{"formula": "Mn2P2S3Te3", "case": "two-dimensional crystal, biaxially strained in plane by +2%", "xc": "PBE", "remark": "doubtful", "work function [eV]": 4.9}
{"formula": "chalcopyrite AgGaSe2", "xc": "PET-OMat-S (machine-learned potential)", "elastic constant C44 [GPa]": 22.70, "Poisson's ratio (Hill average)": 0.338, "longitudinal speed of sound in a polycrystal [km/s]": 3.713, "transverse speed of sound in a polycrystal [km/s]": 1.837, "elastic Debye temperature [K]": 207.8, "experimental value": "C44 21.2 GPa (inelastic neutron scattering), Debye temperature 156 K (chalcopyrite)"}
{"formula": "Pt2Pd2GeSi3", "sg": "#6", "case": "under biaxial strain of -0.8% in the (001) plane", "xc": "rev-vdW-DF2", "density of states within about 0.2 eV of the Fermi level [states/eV per atom]": 0.279}
{"formula": "orthorhombic ZnSb", "xc": "LDA", "remark": "doubtful: the gap is so narrow that the bands may be crossed or inverted", "computed band gap [eV]": 0.0, "experimental value": "band gap 0.5 eV (298 K)"}
{"formula": "Ta2NbC3", "sg": "Pmc21", "xc": "PBE", "density [g/cm³]": 11.20, "mean distance to the nearest neighbour [Å]": 2.160, "lattice constant a [Å]": 3.031, "lattice constant b [Å]": 9.298, "lattice constant c [Å]": 5.164, "mean distance from the C site to its 5 nearest neighbours [Å]": 2.206}
{"formula": "Ca2Au2Pb", "sg": "#127", "case": "ε_[110] = +2%, uniaxial", "xc": "LDA", "density of states within about 0.2 eV of the Fermi level [states/eV per atom]": 0.441}
{"formula": "Y2ZnO4", "sg": "R3m", "case": "-4.5% biaxial strain in the (11-20) plane, other dimensions held", "xc": "PBE", "energy relative to the unstrained cell [meV/atom]": 50.75, "mean in-plane stress, positive in tension [GPa]": -13.19}
{"formula": "lautite (CuAsS)", "sg": "#62", "xc": "WC", "density of states within about 0.4 eV of the Fermi level [states/eV per atom]": 0.095}
{"formula": "Cs2AgBiCl6 double perovskite", "sg": "#225", "xc": "PBE", "electron effective mass [electron masses]": 0.37}
{"formula": "ordered Ga0.5In0.5N", "sg": "#12", "case": "in the ScInN2 lattice", "xc": "PBEsol", "mean distance to the nearest neighbour [Å]": 2.213, "mean distance from the Ga site to its 6 nearest neighbours [Å]": 2.242}
{"formula": "GeSi3", "sg": "P3m1", "case": "+2.4% biaxial strain in the (0001) plane, other dimensions held", "xc": "GFN1-xTB (tight binding)", "energy relative to the unstrained cell [meV/atom]": 14.48, "mean in-plane stress, positive in tension [GPa]": 3.946}
{"formula": "Mo4SSe4Te3", "sg": "#156", "case": "under biaxial strain of +3% in the (0001) plane", "xc": "PET-OMat-S+D3(BJ) (machine-learned potential)", "energy relative to the unstrained cell [meV/atom]": 22.03, "mean in-plane stress, positive in tension [GPa]": 5.356}
{"formula": "Pt7Si4", "sg": "#44", "xc": "WC", "density of states within about 0.4 eV of the Fermi level [states/eV per atom]": 0.321}
{"formula": "Au2Cu2InAl", "sg": "P-6m2", "xc": "PBE", "formation energy [eV per atom]": -0.1}
{"formula": "Sr2TiNbO6", "sg": "#123", "case": "ε_[100] = +1%, uniaxial", "xc": "PET-MAD-S 1.6 (machine-learned potential)", "volume [Å³ per atom]": 13}
{"formula": "Zn3CTe", "sg": "#47", "xc": "PBE", "density of states within about 0.2 eV of the Fermi level [states/eV per atom]": 0.210}
{"formula": "WC-type MoC", "xc": "PBEsol", "formation energy [eV per atom]": -0.2, "experimental value": "formation enthalpy -8.4 kJ/mol (simple hexagonal, 298 K)"}
{"formula": "CdZn3Te4", "sg": "Cm", "case": "-2.25% biaxial strain in the (001) plane, other dimensions held", "xc": "PBEsol", "mean distance to the nearest neighbour [Å]": 2.606, "shortest distance from Cd to its first shell of neighbours [Å]": 2.740, "longest distance from Cd to its first shell of neighbours [Å]": 2.752}
{"formula": "GaN", "case": "two-dimensional crystal", "xc": "PET-OMAD-S (machine-learned potential)", "mean in-plane Young's modulus of the sheet [N/m]": 105.3}
{"formula": "Mn4N", "sg": "Pm-3m", "xc": "PBE", "remark": "doubtful", "magnetic moment [μB per atom]": 0.3, "experimental value": "saturation moment per atom 0.2 μB"}
{"formula": "Ti2CN", "sg": "#166", "case": "in the Zr2CN lattice", "xc": "PBEsol", "computed band gap [eV]": 0.0}
{"formula": "TiNiGeSi", "sg": "#31", "case": "[001]–[100] shear strain: +4.5%", "xc": "PBE", "density of states within about 0.2 eV of the Fermi level [states/eV per atom]": 0.334, "energy relative to the unstrained cell [meV/atom]": 2.532, "shear stress [GPa]": 1.332}
{"formula": "Ni4Sb3S5", "sg": "#146", "case": "in the Ni4As3S5 lattice", "xc": "PBEsol", "computed band gap [eV]": 0.0}
{"formula": "ordered Ga0.5Al1.5O3", "sg": "#146", "case": "ε_[0001] = +3%, uniaxial", "xc": "PBE+D3(BJ)", "electron effective mass [electron masses]": 0.37}